[r²SCAN] ZnMgGeO4 (Cm): mass density = 4.530 g/cc, average nearest-neighbor distance ⟨d_NN⟩ = 1.811 Å, cell parameter a = 10.25 Å, b lattice parameter = 6.140 Å, c-axis lattice parameter = 7.340 Å, lattice parameter β (conventional cell) = 134.1 degrees
[r²SCAN] Au2La (Imma): cell parameter a = 4.725 Å, b lattice parameter = 7.412 Å, c-axis lattice parameter = 8.302 Å, mass density = 12.17 g/cc, average nearest-neighbor distance ⟨d_NN⟩ = 2.930 Å, shortest interatomic distance = 2.748 Å
[GGA-PBEsol] Mg2ZnHgSe2Te2 (Amm2): v_L (polycrystal) = 3.543 km s⁻¹, transverse elastic wave velocity in the polycrystal = 1.712 km s⁻¹, elastic Debye temperature θ_D = 186.7 K
[GGA-PBEsol] ZnPtSrBa (R3m), (11-20)-oriented surface, 4.4-Å-thick slab: specific surface energy = 0.55 J m⁻²
[HISS+SOC] ZnRbP (P-6m2), (11-20)-oriented surface, 12.2-Å-thick slab: theoretical lowest direct bandgap = 2.173 eV
[DFT-LDA] A15 trimolybdenum silicide (Pm-3n), Na_Mo, sublattice concentration 1/24: density of states within about 0.4 eV of the Fermi energy = 0.498 states/eV per atom
[MACE-MPA-0+D3(BJ) (machine-learned potential)] BiCaO2I (Cmcm): cell volume per atom = 21.2 Å3/atom
[r²SCAN] Ti2W (I4/mmm), neutral B interstitial, 27-atom cell: density of states within about 0.4 eV of the Fermi energy = 1.228 states/eV per atom
[optPBE-vdW] Nb2BGe (P63/mmc), Si_Ge, sublattice concentration 1/8 (remark: doubtful): energy of substitution = 0.01 eV
[r²SCAN] Zn3MgS4 (I-42m), Sb_S, sublattice concentration 1/16 (remark: doubtful): energy of substitution = 3.54 eV
[GGA-PBEsol] InSc2Cu3O6 (C2/m): bulk modulus = 142 GPa
[SG4] Rh5Mg2B2Ge (P4/mbm), Ga_Ge, sublattice concentration 1/4: density of states within about 0.4 eV of the Fermi energy = 0.240 states/eV per atom
[GGA-PBEsol] CoRh (P-3m1): elastic stiffness coefficient c13 = 137.4 GPa, elastic stiffness coefficient c33 = 479.6 GPa, elastic stiffness coefficient c44 = 116.6 GPa, largest atomic spin magnetic moment = 1.744 Bohr magnetons, Poisson's ratio (Voigt–Reuss–Hill average) = 0.272, v_L (polycrystal) = 6.335 km s⁻¹
[WC] Al3Zn (P4/mmm), (110)-oriented surface, 6.0-Å-thick slab (remark: doubtful: it includes the strain energy of another functional's geometry): specific surface energy = 1.05 J m⁻²
[r2SCAN+SOC] CaAu2GaAl (I-4m2), (100) surface, 4.1 Å film: density of states within about 0.2 eV of the Fermi energy = 0.904 states/eV per atom
[SevenNet-l3i5 (machine-learned potential)] Zr6C3N2 (C2/m), (110)-oriented surface, 14.1-Å-thick slab: specific surface energy = 1.85 J m⁻²
[rSCAN] BiSbSeTe2 (R3m), sheet, 1 layer (remark: doubtful): IP = 5.83 eV
[optB88-vdW] NbO (Pm-3m): theoretical band gap = 0.00 eV [observed: band gap = 0 eV (a metal, no gap)]
[r²SCAN] GaIn3PSb3 (R3m), (11-20)-oriented surface, 6.6-Å-thick slab: electron affinity = 4.42 eV
[r²SCAN] Ta7W5 (Cmmm), neutral Ta vacancy (next to 7 Ta and 7 W), 24-atom cell: density of states within about 0.4 eV of the Fermi energy = 0.841 states/eV per atom
[r²SCAN] AlGaInAs3 (C2): theoretical widest band gap in the vicinity of the Fermi level = 1.040 eV, theoretical occupied-unoccupied gap = 1.040 eV
[HSE] NiCoIn2Sb2, slab cut parallel to the (11-20) plane, ~9 Å slab cut parallel to the {110} planes of the cubic parent structure: theoretical band gap = 0.00 eV
[PET-OMat-S (machine-learned potential)] AuIrVNb5 (Pmm2): formation enthalpy = -0.23 eV per atom
[DFT-LDA] NiPt4Ba2Ge3 (P-4m2), neutral Va_Ge (5-fold site), 30-site supercell: density of states within about 0.4 eV of the Fermi energy = 0.753 states/eV per atom